* NaCl-type LaTe: optB86b-vdW single-crystal elastic constant C33 156 GPa, single-crystal elastic constant C44 7.7 GPa, single-crystal elastic constant C66 7.7 GPa
* gray As (R-3m): r2SCAN0 (remark: it relaxed far from the starting structure) single-crystal elastic constant C33 7.1 GPa, single-crystal elastic constant C44 1.7 GPa, single-crystal elastic constant C66 52.2 GPa [measured: C33 59.1 GPa (α-As), C44 22.5 GPa (single crystal, ultrasonic pulse echo), C66 50 GPa (single crystal, ultrasonic pulse echo)]
* B2 TmZn: HSE06 cell volume per atom 21.9 Å³/atom [measured: volume 21.70 Å³/atom (diffraction)]
* Nb3Au (Pm-3n): LDA longitudinal velocity of sound 5.15 km/s, S-wave velocity VS 2.48 km/s, ΘD 314 K [measured: Debye temperature 253 K (by calorimetry)]